Formula; Symmetry; Case; Theory; Remark; Result; measured
anti-rutile Ti₂N; -; +1% biaxial strain in the (001) plane; SCAN; -; electronic DOS in a window of about ±0.2 eV centered on the Fermi energy 0.469 states/eV per atom; -
AgAuTe; Cmcm; -; DFT (PBEsol); -; atomic volume 24.6 A^3/atom; -
LaGaO₃; Imma, No. 74; -0.75% biaxial strain in the (010) plane; DFT (PBEsol); -; "strain energy per atom 1.299 meV/atom; mean in-plane stress σ_∥ (positive = tensile) -2.428 GPa"; -
rock-salt TiN; Fm-3m; +2% uniaxial strain along [001]; r2SCAN+D3(BJ)-ATM; -; "DOS at the Fermi level 0.414 states/eV per atom; average electron speed at the Fermi level 7.280 10⁵ m/s; strain energy per atom 6.852 meV/atom; σ (uniaxial, tension positive) 10.84 GPa"; -
cubic CaTiO₃; -; -; HSEsol; -; computed electronic band gap 3.29 eV; CaTiO3 (orthorhombic perovskite, Pnma): band gap 3.5 eV
KPb₂PCl₂; P6̄m2, No. 187; at 8 GPa; DFT (PBE); -; lowest zone-centre optic mode frequency (negative when imaginary) 55.45 cm^-1; -
BaZnSe2; P3m1; -; DFT (PBE); -; "lattice parameter a 4.491 angstrom; lattice parameter c 7.935 angstrom; density 4.322 g/cc; nearest-neighbor distance averaged over all atoms 2.653 angstrom; min. Ba–1NN distance 3.022 angstrom; longest Ba bond length in the first coordination shell 3.231 angstrom"; -
cubic BaZrO₃; -; +2.4% uniaxial strain along [111]; rigid-ion Morse (force field); -; atomic volume 14.9 A^3/atom; unstrained BaZrO3 (Pm-3m): volume 14.73 Å³/atom (diffraction)
W₃VS₆Se₂; P3m1, No. 156; -; PBE+D3(BJ); -; magnetic moment 0.06 μB/atom; -
Ga₂AlP₂N; P3m1, No. 156; -1.5% biaxial strain in the (11-20) plane, other dimensions held; DFT (PBEsol); -; "strain energy per atom 6.133 meV/atom; mean in-plane stress σ_∥ (positive = tensile) -3.909 GPa"; -
ScPb2NbO6; Pmm2; -1.6% uniaxial strain along [010]; r2SCAN meta-GGA; -; atomic volume 13.9 A^3/atom; -
Ta₃TiB₄; Pm3̄m, No. 221; -; PET-OMat-S (machine-learned potential); -; atomic volume 12.0 A^3/atom; -
Sn₂Si₄C₃Ge₃; Cm, No. 8; -; r2SCAN meta-GGA; -; formation energy 0.38 eV per atom; -
Ti₂MnOs; Fm3̄m, No. 225; at 6 GPa; DFT (PBE); -; lowest zone-centre optic mode frequency (negative when imaginary) 209.1 cm^-1; -
CoPt3Ge4; Pm; -; SevenNet-l3i5 (machine-learned potential); -; lowest zone-centre optic mode frequency (negative when imaginary) 43.24 cm^-1; -
W₂CoPt; Pmm2, No. 25; at 2 GPa; WC; -; "electronic DOS in a window of about ±0.2 eV centered on the Fermi energy 0.569 states/eV per atom; average electron speed at the Fermi level 4.487 10⁵ m/s"; -
Pb₂ZrTiO₆; P4mm, No. 99; -; SCAN; -; reciprocal of the direction-averaged inverse hole effective mass 0.542 m_0; -
ThOs₂Si₂; I4/mmm, No. 139; +3% uniaxial strain along [001], other dimensions held; r2SCAN meta-GGA; without LO-TO splitting; highest phonon wavenumber at q = 0 (without LO–TO splitting) 386 cm^-1; -
Ba5V5O14; P-3m1; -; r2SCAN meta-GGA; -; largest on-site spin moment 2.220 μB; -
cubic Laves phase TaCo₂; -; -; DFT (PBE); -; "lattice parameter a 6.720 angstrom; density 13.08 g/cc; nearest-neighbor distance averaged over all atoms 2.513 angstrom"; "a = 6.729 Å (β, f.c.c.); TaCo2 (α, MgZn2 type, P63/mmc): density 12.73 g/cm³ (X-ray density, X-ray diffraction)"
GeSc₂S₂Te₂; -; two-dimensional (2D) nanosheet, +1% biaxial strain in its plane; DFT-LDA; -; "strain energy per atom 1.482 meV/atom; mean in-plane 2D stress (positive = tensile) 1.667 N/m"; -
FeF₂; P4₂/mnm, No. 136; -; DFT (PBEsol); -; "shear modulus (VRH average) 33.33 GPa; Young's modulus (Voigt–Reuss–Hill average) 90.74 GPa; largest on-site spin moment 3.270 μB; Hill-averaged Poisson ratio 0.361; aggregate compressional wave velocity V_P 5.914 km/s"; ordered moment 4 μB (for Fe, 23 K)
AlVO₄; Cmmm, No. 65; -; PW91; doubtful: the gap is so narrow that the bands may be inverted; reciprocal of the direction-averaged inverse hole effective mass 1.767 m_0; -
L12 FeNi₃; -; -; r2SCAN meta-GGA; -; magnetic moment 1.32 μB/atom; saturation moment per atom 1.2 μB (Cu3Au type, 0 K, ordered state)